Simulation summary

Task: estimate the r2SCAN+U ΔSCF, scaled to measurement result for triclinic barium gallium oxide (Ba₃Ga₄O₉) (P1̄, No. 2).
Answer: estimated energy of Ce³⁺'s lowest 4f-5d absorption 3.43 eV

Q: What does r2SCAN+U ΔSCF, scaled to measurement give for orthorhombic BaBr₂ (Pnma, No. 62)?
A: The estimated energy of Ce³⁺'s lowest 4f-5d absorption is 3.95 eV.

Task: estimate the PBEsol ΔSCF, scaled to measurement result for rhombohedral lanthanum magnesium tin oxide (La₂MgSnO₆) (R3̄, No. 148).
Answer: estimated energy of Ce³⁺'s lowest 4f-5d absorption 4.22 eV

Q: What does r2SCAN+U ΔSCF, scaled to measurement give for SrMg2N2 (P-3m1)?
A: The estimated energy of Ce³⁺'s lowest 4f-5d absorption is 1.83 eV.